Calculated properties

compound  space group  functional  remark  result  experiment
CaY4ReIr2AlH24  P3m1  DFT-HSE06  -  calculated least direct gap 3.03 eV  -
AuAlTe2  I-42d  HSE06+D3  -  calculated least direct gap 1.40 eV; calculated band gap with spin-orbit coupling 1.22 eV; density 6.97 g/cm³; energy above competing phases 25 meV/atom  -
ZnGa2SiN4  I-4  DFT-HSE06  -  calculated least direct gap 3.74 eV; density 5.56 g/cm³; energy above competing phases 37 meV/atom  -
silica  I-43m  DFT-HSE06  -  calculated least direct gap 7.66 eV  SiO2 (P42/mnm): optical gap 8.75 eV (single crystal, 290 K, optical absorption threshold)
In3O3F2  C2/m  DFT-HSE06  -  calculated least direct gap 3.13 eV; density 5.28 g/cm³; energy above competing phases 96 meV/atom  -
KZnGa3P4  P3m1  DFT-r2SCAN  -  calculated least direct gap 1.46 eV  -
Be4GeTe5  P3m1  DFT-HSE06  -  calculated least direct gap 1.97 eV  -
beta-boron oxide  -  DFT-HSE06  -  calculated least direct gap 10.89 eV  -
ordered Ga0.5Al1.5O3  R-3  r²SCANh  -  calculated least direct gap 6.94 eV; density 4.70 g/cm³; energy above competing phases 14 meV/atom  Ga0.5Al1.5O3 (alloy, R-3c): band gap 7.88 eV (film, XPS energy-loss onset)
neodymium zirconate  Fd-3m  DFT-HSE06  4f levels left out  calculated least direct gap 5.17 eV  -
thortveitite (scandium disilicate)  -  DFT-HSE06  -  calculated least direct gap 6.62 eV  -
MnIr2Se4  C2/m  DFT-HSE06  -  calculated least direct gap 1.16 eV  -